First-principles data

[PBEsol] orthorhombic Ga₂BAsSb₂ (Imm2, no. 44), (100) surface plane, 7.9-Å-thick slab: ionization potential (IP) = 4.44 eV
[rVV10] hexagonal HfS₂ (P6₃/mmc, no. 194), two-dimensional structure, 1 layer thick: ionization potential (IP) = 7.02 eV
[PBE] trigonal Ba₂OS (P3m1, no. 156), (112̄0) surface plane, 9.2-Å-thick slab: ionization potential (IP) = 3.89 eV
[LDA] Sb4Se3Te3, sheet: ionization potential (IP) = 5.32 eV
[PBE] cristobalite-type GeO₂ (P4₁2₁2, no. 92), (001) surface plane, 9.1-Å-thick slab: ionization potential (IP) = 8.09 eV
[PBE] SnGeO4 (P2/c), (001) surface, 5.1 Å film: ionization potential (IP) = 8.50 eV
[HSE06@PBE] CaF2 (Fm-3m), (311) surface, 9.7 Å film: ionization potential (IP) = 9.17 eV; vs expt.: CaF2 (Fm-3m): ionisation energy 11.96 eV (printed as work function, Fermi energy plus half the gap)
[LDA] α-SnSe (Pnma), sheet, 2 layers: ionization potential (IP) = 4.61 eV; vs expt.: SnSe (orthorhombic (GeS-type, Pnma)): ionisation energy 4.92 eV ((100) face, XPS secondary cut-off)
[HSE06@PBE] rock-salt RbCl (Fm-3m), (001) surface, 10.0 Å film: ionization potential (IP) = 7.02 eV
[LDA] beta-Si₃N₄, (0001) surface plane, 7.3-Å-thick slab: ionization potential (IP) = 6.05 eV
[HSE06] rhombohedral BiAs (R3m, no. 160), (112̄0) surface plane, 16.7-Å-thick slab (remark: doubtful: the k-points may have missed a band edge, or a crossing of bands): ionization potential (IP) = 4.83 eV
[LDA] orthorhombic W₂Se₃Te (Pmc2₁, no. 26), two-dimensional structure, N = 2 layers (remark: doubtful): ionization potential (IP) = 5.42 eV